Computed values

formula, space group, case, experiment, functional, remark, result
cubic Hf₇Sn₈TcF₄₈, #225, -, -, r2SCAN0, the magnetic order is undecided, net spin moment 0.0 μB per atom
monoclinic Gd₃YTa₁₂O₃₆, #8, -, -, r2SCAN meta-GGA, -, average volume per atom 13 Å³/atom
monoclinic Ti₄GeSi₃, #11, (014) surface plane, -, DFT (PBEsol), -, E_surf 1.6 J/m²
orthorhombic Pd₄ZnSi, #62, (101) surface plane, -, RPBE, -, vacuum work function 4.3 eV
tetragonal Ti₃Ag₂, #139, -, -, r2SCAN meta-GGA, -, net spin moment 0.0 μB per atom
hexagonal InGaTeSe, #187, neutral Se-site vacancy, -, r2SCAN+rVV10, -, vacancy-induced change in total magnetic moment 0.00 μB
orthorhombic Cd₄TeSe₃, #25, -, -, QSGW, -, theoretical band-gap energy 1.9 eV
orthorhombic BaSm₂O₄, #62, -, -, r2SCAN meta-GGA, -, density ρ 7.17 g/cm^3; formation energy ΔEcp relative to the most competing phases -27 meV per atom
hexagonal LuSiB, #187, -, -, r2SCAN meta-GGA, -, density ρ 8.46 g/cm^3; formation energy ΔEcp relative to the most competing phases -5 meV per atom; cohesive energy of the solid 5.75 eV per atom; density of states at the Fermi level 0.15 per eV per atom
orthorhombic Ca₃Ni₄Ge₄, #71, "(103) surface plane, without spin polarization", -, r2SCAN meta-GGA, -, E_surf 1.1 J/m²
orthorhombic AgGaTeSe, #24, -, -, HSE06+D3, -, theoretical min. direct gap 1.42 eV; theoretical band gap with SOC 1.24 eV; density ρ 6.02 g/cm^3; formation energy ΔEcp relative to the most competing phases 20 meV per atom
B2 nickel monoaluminide, #221, -, volume 11.96 Å³/atom (diffraction), r2SCAN meta-GGA, -, average volume per atom 12 Å³/atom